| compound | space group | case | expt. | theory | remark | result |
|---|---|---|---|---|---|---|
| Mn | No. 229 | - | Mn (I-43m): bulk modulus 118 GPa (293 K) | PBE | not the ground state | incompressibility 247 GPa |
| TiGeN2O | No. 8 | - | - | mBJ | - | calculated E_g (direct) 3.058 eV |
| InAlO3 | No. 155 | - | - | SevenNet-l3i5 (machine-learned potential) | - | lowest zone-centre optic mode frequency (negative when imaginary) 145.2 cm⁻¹ |
| TiNbFe4 | No. 216 | in the unit cell of ZrNbFe4 | - | PBE | doubtful | D(E) averaged from about 0.2 eV below to about 0.2 eV above E_F 1.203 states/eV per atom; spin polarization near E_F -25.42 %; maximum site-projected spin moment 1.820 Bohr magnetons |
| LiCrRu2 | No. 225 | biaxially strained by +0.5% in the (001) plane | - | PBE | - | lowest zone-centre optic mode frequency (negative when imaginary) 96.55 cm⁻¹ |
| NaAgCl2 | No. 123 | biaxially strained by +2.4% in the (110) plane | - | PBEsol | - | unit cell dimension a 3.904 Å; c-axis length 5.619 Å; density ρ 3.915 g/cm³; ⟨d_NN⟩ 2.702 Å; minimum distance from Na to its nearest neighbors 2.702 Å; distance from Na to its farthest first-shell neighbor 2.818 Å |
| HfZrTi2Re8 | P3m1 | - | - | PET-OMat-S (machine-learned potential) | - | Hill-averaged shear modulus G_H 58.18 GPa; Young's modulus E in the Hill approximation 162.2 GPa; elastic stiffness constant C11 349.4 GPa; elastic stiffness constant C12 223.1 GPa; elastic stiffness constant C13 196.7 GPa; elastic stiffness constant C33 367.8 GPa |
| SrZrPd2As2 | R3m | - | - | PBEsol | - | formation enthalpy -0.83 eV atom⁻¹ |
| BiSbO4 | No. 115 | P = 10 GPa | BiSbO4 (C2/c) at ambient pressure: volume 12.86 Å³/atom (293 K, diffraction) | PET-OMAD-S (machine-learned potential) | - | volume per atom 11.9 Å3/atom |
| Sc2MnS4Cl2 | No. 139 | under +0.75% shear between [110] and [001] | - | PW91 | doubtful: the average over energy may be far from the value at the Fermi level itself, and can even change the other way | spin polarization near E_F 89.94 % |
| GaBP2 | No. 156 | - | - | PBE+D3(BJ) | - | lowest zone-centre optic mode frequency (negative when imaginary) 110.9 cm⁻¹ |
| NiAs-type MgSe | - | - | MgSe (rocksalt, Fm-3m): formation enthalpy -1.411 eV/atom (298 K) | PBEsol | - | formation enthalpy -1.26 eV atom⁻¹ |
| Zr3HfO8 | No. 25 | -1.5% [100] uniaxial strain | - | SevenNet-l3i5 (machine-learned potential) | - | volume per atom 11.6 Å3/atom |
| Ni2GeSi | Pmn21 | +1% biaxial strain in the (010) plane | - | vdW-DF-C09 | - | D(E) averaged from about 0.2 eV below to about 0.2 eV above E_F 0.301 states/eV per atom; energy relative to the unstrained structure 1.806 meV atom⁻¹; average of the two in-plane principal stresses (tension taken as positive) 2.366 GPa |
| ZnHgTe2 | No. 115 | biaxially strained by +1.5% in the (001) plane | - | PBEsol | - | volume per atom 31.5 Å3/atom |
| CdCuPF | No. 187 | - | - | PW91 | - | D(E) averaged from about 0.2 eV below to about 0.2 eV above E_F 0.240 states/eV per atom; Fermi-surface average of v_F 6.826 10⁵ m/s |
| CaPbTi2O5S | No. 38 | P = 5 GPa | - | PBE | - | unit cell dimension a 3.601 Å; b lattice parameter 8.519 Å; c-axis length 9.346 Å; density ρ 5.271 g/cm³; ⟨d_NN⟩ 2.013 Å; minimum distance from Ti to its nearest neighbors 1.744 Å |
| InAl3O6 | No. 8 | biaxially strained by -0.5% in the (001) plane | - | PBE | - | energy relative to the unstrained structure 0.543 meV atom⁻¹; average of the two in-plane principal stresses (tension taken as positive) -1.618 GPa |
| Li2NiH4 | No. 139 | - | - | PBE | - | elastic stiffness constant C13 2.92 GPa; elastic stiffness constant C33 76.07 GPa; elastic stiffness constant C44 4.66 GPa; Poisson's ratio from the Hill-averaged bulk and shear moduli 0.298; v_L (polycrystal) 4.786 km/s; isotropic aggregate V_S 2.569 km/s |
| Mg4H2O5 | No. 164 | +0.5% [1-100] uniaxial strain | - | PET-OMAD-S+D3(BJ) (machine-learned potential) | - | volume per atom 8.3 Å3/atom |
| Ge6SSe3Te2 | Cm | - | - | r²SCAN | without LO-TO splitting | highest optical phonon frequency at Γ 257 cm⁻¹ |
| pyrochlore La2Ti2O7 | - | biaxially strained by +3% in the (001) plane | unstrained La2Ti2O7 (P21): density 5.6 g/cm³ | r²SCAN | - | density ρ 5.497 g/cm³; ⟨d_NN⟩ 2.084 Å; minimum distance from La to its nearest neighbors 2.285 Å; distance from La to its farthest first-shell neighbor 2.285 Å; ε_⊥ (normal to the (001) plane) -2.520 % |
| ZnCd3S4 | No. 38 | Ima2 configuration | - | Stillinger-Weber (force field) | - | volume per atom 23.5 Å3/atom |
| TiCo2 | Fd-3m | on the lattice of ZrCo2 | - | PET-OMat-S (machine-learned potential) | without LO-TO splitting | highest optical phonon frequency at Γ 293 cm⁻¹ |